Computed values

[hybrid DFT (HSE06)] Bi6FeNb3O18 (P1): calculated lowest direct bandgap = 3.72 eV, mass per unit volume = 8.06 g/cm3, energy relative to competing phases = 5 meV atom⁻¹
[hybrid DFT (HSE06)] cesium zirconium fluoride (CsZr3F13) (R-3m, #166): calculated lowest direct bandgap = 7.97 eV
[hybrid DFT (HSE06)] lead zirconium titanium oxide (Pb2ZrTiO6) (I4mm, #107): calculated lowest direct bandgap = 3.87 eV
[HSEsol] barium sulfide (BaS3) (P-421m, #113): calculated lowest direct bandgap = 2.37 eV, calculated fundamental gap including spin–orbit effects = 2.34 eV, mass per unit volume = 4.06 g/cm3, energy relative to competing phases = -32 meV atom⁻¹ [measured: density = 3.94 g/cm³ (single crystal, X-ray density, X-ray diffraction); BaS3 (P-421m): optical gap = 2.6 eV (give or take 0.1, at room temperature, from a Tauc plot of transmittance, on a polycrystalline film), band gap = 2.51 eV (nanostructure, diffuse reflectance)]
[hybrid DFT (HSE06)] Si(BF4)2F2 (I-4m2, #119): calculated lowest direct bandgap = 10.60 eV
[hybrid DFT (HSE06)] potassium samarium antimonide (K3SmSb2) (Ia-3, #206) (remark: 4f levels left out): calculated lowest direct bandgap = 1.98 eV, calculated fundamental gap including spin–orbit effects = 1.89 eV
[r2SCAN+rVV10] chromium hafnium oxide (CrHfO5) (Pnnm, #58): calculated lowest direct bandgap = 1.84 eV
[hybrid DFT (HSE06)] V2SiO4 (Fd-3m, #227): calculated lowest direct bandgap = 3.07 eV, mass per unit volume = 4.65 g/cm3, energy relative to competing phases = -41 meV atom⁻¹
[DFT (r2SCAN)] Rb2GeF6 (Fdd2, #43): calculated lowest direct bandgap = 4.31 eV
[hybrid DFT (HSE06)] In2GaTe4Br (C2): calculated lowest direct bandgap = 1.80 eV
[hybrid DFT (HSE06)] potassium bismuth telluride (K3BiTe3) (P213, #198): calculated lowest direct bandgap = 2.18 eV
[DFT (r2SCAN)] strontium tin tungsten oxide (Sr2SnWO6) (P21, #4): calculated lowest direct bandgap = 2.26 eV
[hybrid DFT (HSE06)] AgCuCdSiSe4 (I-4, #82): calculated lowest direct bandgap = 1.38 eV
[DFT (r2SCAN)] strontium gallium sulfide (SrGa2S4) (Ama2, #40): calculated lowest direct bandgap = 3.34 eV
[hybrid DFT (HSE06)] L-SbOF (Pnma): calculated lowest direct bandgap = 4.33 eV
[r2SCAN+rVV10] magnesium molybdenum selenide (Mg2MoSe3) (P1, #1): calculated lowest direct bandgap = 0.81 eV
[r2SCAN+U] nickel iron oxide (NiFe3O6) (P21, #4): calculated lowest direct bandgap = 0.54 eV
[DFT (r2SCAN)] hafnium molybdenum nitride (Hf3MoN6) (Pna21, #33): calculated lowest direct bandgap = 1.11 eV
[r2SCAN+rVV10] silver platinum selenide (Ag4PtSe3) (P-1, #2): calculated lowest direct bandgap = 0.49 eV
[r2SCAN+U] chromium fluoride (CrF3) (Pnma, #62): calculated lowest direct bandgap = 3.51 eV
[DFT (r2SCAN)] barium iron tungsten nitride (Ba3FeWN5) (Pnma, #62): calculated lowest direct bandgap = 1.44 eV
[hybrid DFT (HSE06)] BeCN2 (Cmc21, #36): calculated lowest direct bandgap = 3.48 eV
[hybrid DFT (HSE06)] B6As (Cmcm, #63): calculated lowest direct bandgap = 3.76 eV [measured: B6As (R-3m): smallest direct gap = 3.46 eV (film, room-temperature spectroscopic ellipsometry)]
[DFT (r2SCAN)] CaCuMgVSe4 (Cmc21, #36): calculated lowest direct bandgap = 0.39 eV
[hybrid DFT (HSE06)] sodium nickel bromide (Na2NiBr4) (Pbam, #55): calculated lowest direct bandgap = 3.64 eV
[hybrid DFT (HSE06)] rubidium chromium selenide (Rb2CrSe2) (Immm, #71): calculated lowest direct bandgap = 2.69 eV
[r2SCAN+U] MgTi3O4 (R-3): calculated lowest direct bandgap = 0.84 eV
[DFT (r2SCAN)] CaMgRh2O5 (P21/m): calculated lowest direct bandgap = 1.28 eV
[hybrid DFT (HSE06)] Nd2NI3 (P-1) (remark: 4f levels left out): calculated lowest direct bandgap = 3.49 eV
[r2SCAN+U+rVV10] bismuth nickel oxide (Bi3NiO6) (P1, #1): calculated lowest direct bandgap = 1.56 eV
[r2SCAN+U] titanium oxide (Ti3O5) (Cmc21, #36): calculated lowest direct bandgap = 0.71 eV [measured: Ti3O5 (C2/m): band gap = 0.3 eV (single crystal, 295 K, onset of optical conductivity from polarized reflectivity)]
[hybrid DFT (HSE06)] Se2S (C2): calculated lowest direct bandgap = 2.25 eV